Computed values

cobalt monoboride (CoB) [#62], (010) biaxial strain, ε = -3%; hybrid DFT (HSE06); mean atomic volume: 7.2 Å3/atom; vs measured: unstrained CoB (Pnma): volume 7.86 Å³/atom (diffraction)
ordered Ga1.5Al0.5NP [#156]; DFT (PBEsol) (remark: doubtful); ρ(300 K): 54.9 μΩ-cm
RuSrSi3 [#107]; DFT (PBEsol); K0: 107 GPa
Al3Ga2PdMg3 [#189]; hybrid DFT (HSE06); K0: 73 GPa
Cu3Ag [#47]; WC (remark: doubtful); average vF: 9.327 10⁵ m/s
PtMoTiHf [#99]; DFT (r2SCAN); calculated density: 12.75 g/cm3; average nearest-neighbor distance: 2.766 Å; unit cell dimension a: 3.258 Å; c: 6.348 Å; average of the 14 shortest interatomic distances from the Pt site: 2.998 Å
ZnO2 [Pa-3], +1% biaxial strain in the (110) plane; hybrid DFT (HSE06); computed min. direct gap: 4.537 eV
LiAg3O2 [Amm2]; RPA@r2SCAN (remark: doubtful: the cell and its end members may not have kept one structure); enthalpy of mixing ΔH_mix from the P42/mnm end members Li2O and Ag2O: -23.70 meV/atom
Ag2HgGeS2Se2 [C2]; MS1 (remark: doubtful: the gap is so narrow that the bands may be inverted); average electron effective mass: 0.06 m₀
ZrSc4O4 [#87]; OFR2; computed band gap: 0.00 eV
AlGa3BP5 [#160]; HISS+SOC; computed band gap: 1.98 eV
BaCa2O3 [Immm]; hybrid DFT (HSE06); lowest ω_opt(Γ) (< 0 if imaginary): -84.19 cm^-1
seleninyl fluoride (SeOF2) [#29], at 4 GPa; r2SCAN+D3(BJ); longest F–neighbour distance in the first coordination sphere: 1.752 Å; volume strain εV: -14.62 %
CdBa2SeO6 [#225]; mBEEF (remark: doubtful); directionally averaged hole effective mass (harmonic mean): 1.613 m₀
La2ScCu [P4mm]; SCAN (remark: doubtful); density of states N(E) averaged over approximately EF ± 0.2 eV: 1.224 states/eV per atom
HfZrN [P3m1]; WC; density of states N(E) averaged over approximately EF ± 0.2 eV: 0.927 states/eV per atom; average vF: 2.708 10⁵ m/s